[HSE06@PBE] MgZnO2 (P4mm), +0.75% uniaxial strain along [001]: calculated direct band gap = 4.568 eV [measured: MgZnO2 (alloy, P63mc): band gap 4.5 eV (film)]
[AM05] rock-salt barium sulphide (Fm3̄m): calculated direct band gap = 2.426 eV [measured: smallest direct gap 3.94 eV (NaCl type, single crystal, 2 K, direct gap at X point)]
[PBE0] sodium perrhenate (NaReO₄) (I4₁/amd): calculated direct band gap = 6.244 eV
[HSE06] ordered PbS₀.₂₅Se₀.₂₅Te₀.₅, two-dimensional (2D) nanosheet: calculated direct band gap = 0.839 eV
[HSE06@PBE] ordered In₀.₂₅Ga₀.₇₅Te₀.₅Se₀.₅ (P3m1), (0001) biaxial strain, ε = +2% (remark: doubtful: the gap is so narrow that the bands may be crossed or inverted): calculated direct band gap = 0.110 eV
[HSE06@PBE] O3-NaRhO₂ (R3̄m), (0001) biaxial strain, ε = -1.5%: calculated direct band gap = 3.161 eV [measured: unstrained NaRhO2 (R-3m): band gap 1.8 eV (298 K, UV-vis diffuse reflectance)]
[PBE0@PBE] magnesium metagermanate (MgGeO₃) (R32): calculated direct band gap = 5.588 eV [measured: MgGeO3 (Pbca): optical gap 5.68 eV (polycrystal, 295 K, diffuse reflectance)]
[GFN1-xTB (tight binding)] ordered Ge₀.₇₅Si₀.₂₅ (P4̄m2), +1.5% shear deformation between [100] and [001]: calculated direct band gap = 0.269 eV